{"compound": "rhombohedral Sn₃C₃Pb₂", "space_group": "R3m, #160", "method": "rev-vdW-DF2", "D(E) averaged from about 0.4 eV below to about 0.4 eV above E_F [states/eV per atom]": 0.309}
{"compound": "MoC", "space_group": "Cmcm", "system": "at 8 GPa", "method": "r2SCAN", "D(E) averaged from about 0.2 eV below to about 0.2 eV above E_F [states/eV per atom]": 0.458, "mean Fermi speed [10⁵ m/s]": 6.222}
{"compound": "TaRu3In2", "space_group": "P4/mmm", "method": "HSE06", "V/N [Å3/atom]": 16.0}
{"compound": "In3Ga2AlSb6", "space_group": "P3m1", "method": "PET-MAD-S 1.6 (machine-learned potential)", "incompressibility [GPa]": 46}
{"compound": "Ag4Zn2Si2Se7S", "space_group": "P1", "method": "PBEsol", "Hill-averaged shear modulus G_H [GPa]": 18.69, "Young's modulus (Voigt–Reuss–Hill average) [GPa]": 50.82, "highest zone-center phonon frequency of the computed cell [cm-1]": 463.2, "Ag₂ZnSiS₄–Ag₂ZnSiSe₄ mixing energy (Pc endmembers as reference) [meV/atom]": -0.062, "Poisson's ratio ν_H in the Hill approximation": 0.359, "polycrystalline P-wave velocity [km/s]": 3.966}
{"compound": "rhombohedral TaNiCo₃Cu", "space_group": "R3m, #160", "method": "r2SCAN", "magnetic moment per atom [μB/atom]": 0.73}
{"compound": "Zr6AgP2", "space_group": "P-62m", "method": "HSE06", "remark": "doubtful: it includes the strain energy of another functional's geometry", "heat of formation [eV atom⁻¹]": -0.69}
{"compound": "RbMgCl3", "space_group": "Pm-3m", "system": "+1% biaxial strain in the (110) plane", "expt.": "unstrained RbMgCl3 (P63/mmc): volume = 25.54 Å³/atom (diffraction)", "method": "r2SCAN", "V/N [Å3/atom]": 25.4}
{"compound": "tetragonal InCu₂SiS₄", "space_group": "I-42m, #121", "system": "on the lattice of AuCu2SiS4", "method": "rev-vdW-DF2", "calculated band-gap energy [eV]": 0.00}
{"compound": "BaCaBiF", "space_group": "P4/nmm", "method": "r2SCAN", "remark": "doubtful", "m_h* (harmonic average over directions) [m₀]": 0.942}
{"compound": "LaRh2Si2N", "space_group": "I4/mmm", "method": "PBEsol", "elastic constant C33 [GPa]": 348.8, "elastic constant C44 [GPa]": 69.93, "polarization-averaged intraband plasma energy [eV]": 4.269, "in-plane Drude plasma frequency [eV]": 4.144, "intraband plasma energy for polarisation parallel to the c axis [eV]": 4.509, "ρ × λ (directional average) [10⁻¹⁶ Ω m²]": 15.08}
{"compound": "GeO2", "space_group": "Pa-3", "expt.": "GeO2 (P42/mnm): volume = 9.26 Å³/atom (diffraction)", "method": "WC", "V/N [Å3/atom]": 8.9}
{"compound": "rhombohedral TaV₂MoO₆", "space_group": "R3, #146", "method": "PBEsol", "remark": "doubtful: it relaxed to a cell whose proportions differ from the given one's by over 8%", "incompressibility [GPa]": 215}
{"compound": "Mg6S5Se", "space_group": "C2/m", "method": "PBEsol", "incompressibility [GPa]": 75}
{"compound": "monoclinic MnSnNi₁₀", "space_group": "C2/m, #12", "method": "HSEsol", "V/N [Å3/atom]": 11.5}
{"compound": "monoclinic Sr₆Bi₃IBr₂", "space_group": "C2/m, #12", "system": "+4.5% biaxial strain in the (001) plane", "method": "DD-RSH-CAM", "calculated lowest direct band-gap energy E_dir [eV]": 1.696}
{"compound": "hexagonal SrPt₃Ga₂", "space_group": "P6/mmm, #191", "method": "HSE06", "remark": "without LO-TO splitting", "top zone-centre optical mode [cm-1]": 241}
{"compound": "tetragonal AlY₂Sc", "space_group": "P4/mmm, #123", "method": "MS-B86bl", "V/N [Å3/atom]": 26.9}
{"compound": "monoclinic Ta₃NbAs₄", "space_group": "C2, #5", "method": "mBEEF", "remark": "doubtful: it includes the strain energy of another functional's geometry", "heat of formation [eV atom⁻¹]": -0.60}
{"compound": "Ba2Au4ZnGaIn2", "space_group": "C222", "system": "+2% biaxial strain in the (001) plane", "method": "HSE06", "remark": "without LO-TO splitting", "top zone-centre optical mode [cm-1]": 146}
{"compound": "trigonal ScGe₂SbSe₅", "space_group": "P3m1, #156", "method": "r2SCAN+rVV10", "lattice parameter a [Å]": 3.865, "c lattice constant [Å]": 17.36, "ρ_calc [g cm⁻³]": 5.226, "average nearest-neighbour interatomic distance [Å]": 2.656}
{"compound": "monoclinic PbZnTe₂", "space_group": "Cm, #8", "method": "r2SCAN+rVV10", "highest zone-center phonon frequency of the computed cell [cm-1]": 211.8}
{"compound": "Mo2Ru3RhSi2", "space_group": "I4mm", "method": "PBEsol", "D(E) averaged from about 0.4 eV below to about 0.4 eV above E_F [states/eV per atom]": 0.504, "Hill-averaged shear modulus G_H [GPa]": 152.6, "Young's modulus (Voigt–Reuss–Hill average) [GPa]": 390.0, "highest zone-center phonon frequency of the computed cell [cm-1]": 379.0, "Poisson's ratio ν_H in the Hill approximation": 0.278, "polycrystalline P-wave velocity [km/s]": 6.969}
{"compound": "orthorhombic KNa₅H₄F₂", "space_group": "Cmmm, #65", "method": "r2SCAN", "average ε_∞": 2.478, "directionally averaged long-wavelength refractive index": 1.574}
{"compound": "monoclinic Hg₂Cd₂Se₃Te", "space_group": "Pm, #6", "method": "SevenNet-l3i5 (machine-learned potential)", "heat of formation [eV atom⁻¹]": -0.37}
{"compound": "cubic Sc₄Pd₃PtBi₄", "space_group": "P-43m, #215", "method": "HSE06", "polycrystalline P-wave velocity [km/s]": 4.105, "S-wave velocity of the polycrystalline material [km/s]": 2.167, "Debye temperature from elastic wave velocities [K]": 255.6}
{"compound": "orthorhombic Mg₂PtO₄", "space_group": "Pbam, #55", "method": "TASK", "average electron effective mass [m₀]": 0.95}
{"compound": "Ga2NAs", "space_group": "P-4m2", "method": "SevenNet-l3i5+D3(BJ) (machine-learned potential)", "remark": "doubtful: it relaxed to a cell whose proportions differ from the given one's by over 8%; without LO-TO splitting", "top zone-centre optical mode [cm-1]": 432}
{"compound": "α-BiFeO₃", "system": "-1.5% uniaxial strain along [0001], other dimensions held", "method": "HSE06", "calculated band-gap energy [eV]": 3.45}
{"compound": "In2Ga2AlAs5", "space_group": "I-4m2", "method": "r2SCAN", "heat of formation [eV atom⁻¹]": -0.45}
{"compound": "ZnTe", "space_group": "P63mc", "expt.": "ZnTe (zinc blende, F-43m): highest zone-centre phonon = 177 cm⁻¹ (single crystal, 300 K, off-resonance Raman)", "method": "r2SCAN", "remark": "without LO-TO splitting", "top zone-centre optical mode [cm-1]": 203}
{"compound": "tetragonal LaEr₂Ga", "space_group": "P4/mmm, #123", "method": "r2SCAN+SOC", "remark": "doubtful", "D(E) averaged from about 0.2 eV below to about 0.2 eV above E_F [states/eV per atom]": 1.899}